Calculated properties

With r2SCAN, we obtain for Mo2 Ni1 Pt4 Si5 in #6 (uniaxial strain ∥ [001]: -2%) a cell volume per atom of 15 Å^3/atom. Calculations on MgCo6Ga6 in P6/mmm with SevenNet-l3i5 (machine-learned potential) yield a cell volume per atom of 13 Å^3/atom. Calculations on B1 Ga2 In1 P4 in #156 (P3m1 chemical order, 20% hetero-pairs) with PET-MAD-S 1.6 (machine-learned potential) yield a cell volume per atom of 19 Å^3/atom. Calculations on Bi2 Fe1 In1 O6 in #146 with PBE yield a cell volume per atom of 14 Å^3/atom. With MACE-MPA-0+D3(BJ) (machine-learned potential), we obtain for La1 O8 Sc1 Ta2 in #5 a cell volume per atom of 12 Å^3/atom. With LAK, we obtain for NiAs-type nickel(II) telluride in #194 ((0001) biaxial strain, ε = -1.5%) a cell volume per atom of 19 Å^3/atom. Experiment gives unstrained NiTe (P63/mmc) a volume of 18.45 Å³/atom (diffraction). With r2SCAN+D3(BJ), we obtain for Al1 Ga2 In3 Sb6 in #8 a cell volume per atom of 32 Å^3/atom. With PBE, we obtain for hafnium disulfide in #141 a cell volume per atom of 24 Å^3/atom. With LDA, we obtain for arsenic trisulfide in #166 a cell volume per atom of 19 Å^3/atom. In the lab, As2S3 (P21/c) shows a volume of 23.38 Å³/atom (diffraction). With PET-MAD-S 1.6 (machine-learned potential), we obtain for ordered Mg0.5Hg0.5S in #115 ((001) biaxial strain, ε = -1.2%) a cell volume per atom of 24 Å^3/atom. With PBEsol, we obtain for silver indium sulfide in #39 a cell volume per atom of 24 Å^3/atom. In experiments on AgInS2 (R-3m), the volume is 19.76 Å³/atom (diffraction). Calculations on chromium phosphide in #194 with SevenNet-l3i5 (machine-learned potential) (remark: doubtful: it relaxed to a cell whose proportions differ from the given one's by over 8%) yield a cell volume per atom of 12 Å^3/atom. In the lab, CrP (Pnma) shows a volume of 12.47 Å³/atom (diffraction). Calculations on zircon-type calcium chromate ((001) biaxial strain, ε = +1.5%) with revPBE yield a cell volume per atom of 15 Å^3/atom. Measurements on unstrained CaCrO4 (I41/amd) find a volume of 13.89 Å³/atom (diffraction). With PBEsol, we obtain for tetragonal lead titanate ((001) biaxial strain, ε = -1.5%) a cell volume per atom of 13 Å^3/atom. As measured, unstrained PbTiO3 (P4mm) has a volume of 12.62 Å³/atom (298 K, diffraction). Calculations on ZrTi3N4 in R-3m (+0.8% biaxial strain in the (0001) plane) with GFN1-xTB (tight binding) yield a cell volume per atom of 10 Å^3/atom. Calculations on Al2 Cu1 Rh1 in #123 with PBE yield a cell volume per atom of 13 Å^3/atom. With vdW-DF2, we obtain for trigonal Te in P3221 (-0.75% biaxial strain in the (0001) plane) (remark: doubtful: it relaxed to a cell whose proportions differ from the given one's by over 8%) a cell volume per atom of 41 Å^3/atom. Measurements on unstrained Te (P3221) find a volume of 33.77 Å³/atom (diffraction). With PET-OMAD-S (machine-learned potential), we obtain for barium calcium tungstate in #87 ((110) biaxial strain, ε = -4.5%) a cell volume per atom of 14 Å^3/atom. Measurements on unstrained Ba2CaWO6 (I4/m) find a volume of 14.81 Å³/atom (diffraction). With MEAM (force field), we obtain for Co2 Fe1 in #12 (uniaxial strain ∥ [001]: -1.5%) a cell volume per atom of 11 Å^3/atom. With PBE+U, we obtain for Al1 B6 Cr3 O15 in #146 a cell volume per atom of 11 Å^3/atom. Calculations on Al9 Ru2 in #14 (at 3 GPa) with PET-OMat-S (machine-learned potential) yield a cell volume per atom of 16 Å^3/atom. Calculations on wurtzite GaAs in P63mc with GFN1-xTB (tight binding) yield a cell volume per atom of 24 Å^3/atom. Measurements on GaAs (F-43m) find a volume of 22.59 Å³/atom (diffraction). With PET-OMat-S+D3(BJ) (machine-learned potential), we obtain for ordered InTe0.375Se0.375S0.25 in #156 a cell volume per atom of 31 Å^3/atom. Calculations on PbZn4Se5 in R3m with PET-OMat-S (machine-learned potential) yield a cell volume per atom of 26 Å^3/atom. Calculations on MnP2O7 in P63/m (no spin) with PBEsol yield a cell volume per atom of 12 Å^3/atom. With CHGNet 0.3.0 (machine-learned potential), we obtain for γ-titanium aluminide in #123 a cell volume per atom of 16 Å^3/atom. Calculations on Ge1 O2 Pb1 in #8 (at 2 GPa) with LDA yield a cell volume per atom of 15 Å^3/atom. With MACE-MPA-0 (machine-learned potential), we obtain for iron(II) sulfide in #129 (at 2 GPa) (remark: doubtful: it relaxed to a cell whose proportions differ from the given one's by over 8%) a cell volume per atom of 17 Å^3/atom. In the lab, FeS (P4/nmm) at ambient pressure shows a volume of 16.98 Å³/atom (diffraction). Calculations on Fe6 Ga1 Sb1 in #187 (AFM stacking of FM (0001) layers) with PBE yield a cell volume per atom of 13 Å^3/atom. Calculations on Cd1 Mn3 Te4 in #164 (spin polarization neglected) with PBE yield a cell volume per atom of 21 Å^3/atom. With PBEsol, we obtain for tetragonal germanium dioxide ((001) biaxial strain, ε = +0.5%) a cell volume per atom of 9 Å^3/atom. When unstrained GeO2 (P42/mnm) is measured, the volume is 9.26 Å³/atom (diffraction). Calculations on ordered Mo0.5W0.5N in #187 ((10-10) biaxial strain, ε = +1.6%) with PET-MAD-S 1.6 (machine-learned potential) yield a cell volume per atom of 10 Å^3/atom.